Compound; Space group; System; Theory; Remark; Result; lab value
Ni3Sb; #221; -; DFT-LDA; -; "DOS near EF (about ±0.2 eV) 0.824 states/eV per atom; mean magnitude of the group velocity on the Fermi surface 2.819 10⁵ m/s"; -
10H-zinc monosulfide; -; -3% isotropic strain within the (10-10) plane; GGA-PBE; -; "direction-averaged hole mass mh (harmonic mean) 0.397 m_e; strain energy 15.31 meV/atom; average in-plane stress (tensile positive) -4.017 GPa"; unstrained ZnS (phase not stated): hole mass 0.58 m_e (300 K, zincblende and wurtzite not distinguished)
Ni3In2Sb2; Cm; +1.5% biaxial strain in the (010) plane; GGA-PBE; -; cell volume per atom 18.7 Å³/atom; -
VSe2; -; sheet, +1.5% uniaxial strain along a shortest lattice vector; GGA-PBE; doubtful; magnetic moment per atom 0.25 μB per atom; -
CaMoO3; Cmcm; -; LAK; -; DOS near EF (about ±0.2 eV) 0.422 states/eV per atom; -
Al2GaLuO6; #12; -; r²SCAN; doubtful: it includes the strain energy of another functional's geometry; heat of formation -3.04 eV atom⁻¹; -
GaScN2; #12; -; GGA-PBEsol; -; "D_calc 5.687 g cm⁻³; mean nearest-neighbour (NN) spacing 2.142 Å; a-axis length 15.98 Å; cell length b 3.086 Å; c lattice constant 5.348 Å; conventional unit cell angle β 108.6 °"; -
alumotantite (aluminum orthotantalate); -; -1% isotropic strain within the (100) plane; GGA-PBE; doubtful: the k-points may have missed a band edge, or a crossing of bands; calculated band gap 3.33 eV; -
TiMg2SiO6; #146; -1% uniaxial deformation along [1-100]; RPBE; -; cell volume per atom 10.0 Å³/atom; -
GaIn3N4; #38; -; GGA-PBEsol; -; bulk modulus B 144 GPa; -
MnCdS2; #156; at the lattice parameters of CdMnSe2; DFT-LDA; -; highest spin moment of any atom 4.772 μ_B; -
Nb3HfO8; #71; -2.4% isotropic strain within the (001) plane; GGA-PBEsol; -; cell volume per atom 11.4 Å³/atom; -
BaGeO3; P63mc; -; HSE06@PBE; -; calculated lowest direct bandgap 5.452 eV; -
brookite titanium(IV) oxide; #61; +2.4% isotropic strain within the (001) plane; GGA-PBEsol; -; "maximum distance from O to its first-shell neighbors 2.047 Å; (001) out-of-plane strain -2.413 %"; -
LiBO2 (lithium metaborate); #14; -1% isotropic strain within the (001) plane; r²SCAN; -; "a-axis length 5.770 Å; cell length b 4.314 Å; c lattice constant 6.431 Å; D_calc 2.254 g cm⁻³; mean nearest-neighbour (NN) spacing 1.491 Å; smallest first-neighbour distance of lithium 1.922 Å"; "LiBO2 (monoclinic, infinite BO2 chains, P21/c): a = 5.853, b = 4.346 Å (single crystal, P2_1/c setting, single-crystal XRD, on the paper's own axes); unstrained LiBO2 (P21/c): density 2.18 g/cm³"
Pb2ZrTiO6; P4mm; +2.4% biaxial strain in the (110) plane; GGA-PBEsol; -; "direction-averaged hole mass mh (harmonic mean) 0.539 m_e; strain energy 8.885 meV/atom; average in-plane stress (tensile positive) 4.510 GPa"; -